With MACE-MPA-0 (machine-learned potential), we obtain for Cs4CdZnPb2 (C2/m, monoclinic) a compression modulus of 10 GPa.
Calculations on CoCu15 (P-6m2, hexagonal) with SevenNet-0 (machine-learned potential) yield a compression modulus of 143 GPa.
Calculations on TaIrGe (P-42m) with DFT-r2SCAN yield a compression modulus of 199 GPa.
Calculations on TiAl5TaRe2 (Cm) with PET-OMat-S (machine-learned potential) yield a compression modulus of 149 GPa.
Calculations on AuIn (P21/m, monoclinic) with PET-MAD-S 1.6 (machine-learned potential) yield a compression modulus of 75 GPa.
With PET-OMat-S (machine-learned potential), we obtain for TiIr2Ga (I4/mmm, tetragonal) a compression modulus of 226 GPa.
With CHGNet 0.3.0 (machine-learned potential), we obtain for NiSi (P4/mmm, tetragonal) a compression modulus of 173 GPa. Experimentally, NiSi (Pnma) has a bulk modulus of 165 GPa (powder, 300 K, synchrotron X-ray diffraction in a diamond anvil cell).
Calculations on FeGa (Pm-3m, cubic) with DFT-PBEsol yield a compression modulus of 200 GPa.
Calculations on CsGaCl3 (Pm-3m) (started as P1) with DFT-r2SCAN yield a compression modulus of 35 GPa.
With PET-OMAD-S (machine-learned potential), we obtain for CuCd2ScTe4 (Aem2, orthorhombic) a compression modulus of 46 GPa.
Calculations on Ga5AlN2As4 (P3m1, trigonal) with PET-MAD-S 1.6 (machine-learned potential) yield a compression modulus of 85 GPa.
Calculations on Zr2ZnO (Cmcm, orthorhombic) with SevenNet-l3i5 (machine-learned potential) yield a compression modulus of 134 GPa.
Calculations on SrPd2CdAl (I-4m2, tetragonal) (on the lattice of SrPd2GaAl) with DFT-PBEsol yield a compression modulus of 105 GPa.
Calculations on BeCd3S4 (P-43m, cubic) with vdW-DF2 yield a compression modulus of 55 GPa.
Calculations on PtAu8 (I4/mmm, tetragonal) with DFT-PBEsol yield a compression modulus of 186 GPa.
Calculations on BeCdSeTe (P-4m2) with DFT-PBEsol yield a compression modulus of 56 GPa.
Calculations on Ca3PtPd8 (R-3m, rhombohedral) with DFT-PBEsol yield a compression modulus of 129 GPa.
With PET-OMat-S+D3(BJ) (machine-learned potential), we obtain for SiF4 (I-43m, cubic) a compression modulus of 11 GPa.
With DFT (LDA), we obtain for Au5PbGe (P4/mmm, tetragonal) a compression modulus of 130 GPa.
Calculations on Ti2RuNiBi2 (I-42d) with DFT-HSE06 yield a compression modulus of 137 GPa.
Calculations on Co6Ag (C2/m, monoclinic) with MACE-MPA-0 (machine-learned potential) yield a compression modulus of 163 GPa.
Calculations on CoIrSi (P63/mmc, hexagonal) with SevenNet-l3i5 (machine-learned potential) yield a compression modulus of 280 GPa.
With PET-MAD-S 1.6 (machine-learned potential), we obtain for MgSnCl6 (P312) a compression modulus of 38 GPa.
Calculations on V3Cr5 (Im-3m, cubic) with PET-OMat-S (machine-learned potential) yield a compression modulus of 213 GPa.
Calculations on Fe4RhPd3 (P4/mmm, tetragonal) with PET-OMat-S (machine-learned potential) yield a compression modulus of 142 GPa.
With PET-OMAD-S (machine-learned potential), we obtain for CuPdAu7 (P-31m, trigonal) a compression modulus of 166 GPa.
Calculations on LaCuSTe (R-3m, rhombohedral) with PET-OMat-S (machine-learned potential) yield a compression modulus of 57 GPa.
Calculations on Cd3Zn3S2Se4 (P3m1) with SevenNet-0 (machine-learned potential) yield a compression modulus of 51 GPa.
Calculations on TaCoSi (Cmcm) with PET-OMat-S (machine-learned potential) yield a compression modulus of 227 GPa.
With DFT-r2SCAN, we obtain for Sc2BiS (R-3m, rhombohedral) a compression modulus of 80 GPa.
Calculations on SrHOI (C2/m, monoclinic) with DFT-r2SCAN yield a compression modulus of 25 GPa.
With PET-OMat-S (machine-learned potential), we obtain for FeCu2 (P21/m) (remark: not the ground state) a compression modulus of 145 GPa.